First-principles data

compound	space group	case	measured	functional	remark	result
Co7Ni2	Cmcm	(001) surface	-	r²SCAN	-	specific surface energy 2.21 J m-2
tetragonal Pb3TiO5	P4/nmm	-	-	r2SCAN+rVV10 with the gap of HSE06, with independent particles	-	largest principal refractive index in the long-wavelength limit 2.48; Wemple–DiDomenico oscillator energy 5.9 eV
BaMg2P2	P-3m1	-	-	perturbation theory (r2SCAN)	-	clamped-ion permittivity ε∞ used for AMSET transport calculations 7.2
monoclinic Ge(SeO3)2	P21/c	-	band gap = 5.27 eV (powder, optical diffuse reflectance)	HSE06 with spin-orbit coupling	-	theoretical band-gap energy 5.78 eV
tetragonal Rb2CdSiSe4	I-42m	-	-	r²SCAN	-	ε_elec from r2SCAN 4.67
orthorhombic TiNbB	Cmcm	-	-	r²SCAN	-	atomic volume 13.1 Å3/atom
hexagonal YbHg2	P6/mmm	(10-10)-oriented surface	-	r²SCAN	-	specific surface energy 0.98 J m-2
monoclinic Cu2CdGeTeS3	Cm	-	-	r²SCAN	-	density 5.11 g/cm3; formation energy with respect to competing phases 41 meV per atom; cohesive energy 3.40 eV/atom
RbGdS4	P4/nbm	-	-	r2SCAN+rVV10	-	maximum atomic magnetic moment μ_max 6.99 μB; μ_0M_s 0.00 T; energetic preference for ferromagnetism over the lowest-lying alternative ordering -4 meV per magnetic atom
Ruddlesden-Popper strontium orthotitanate	I4/mmm	-	formation enthalpy = -2287.4 kJ/mol (298 K)	HSE	-	formation enthalpy -3.16 eV/atom
T′-La438	-	-	-	Boltzmann equation in r2SCAN+U	without scattering by spins	lattice thermal conductivity anisotropy κ_max/κ_min at 300 K (r2SCAN+U) 1.87; smallest principal value of the r2SCAN+U lattice thermal conductivity tensor at 300 K 3.25 W/(m·K); average lattice thermal conductivity at 300 K from the Boltzmann transport equation with r2SCAN+U 5.14 W/(m·K)
orthorhombic IrIn2	Fddd	-	-	r²SCAN	-	total magnetic moment per atom 0.00 μB/atom